DFT results

MoWO5 (I4mm), pressurized to 10 GPa / PET-OMAD-S (machine-learned potential) / cell volume per atom 15.9 Å³ per atom
zinc-blende GaAs (F-43m), at 3 GPa / PET-OMAD-S (machine-learned potential) / cell volume per atom 21.8 Å³ per atom; vs experimental value: GaAs (F-43m) at ambient pressure: volume = 22.59 Å³/atom (diffraction)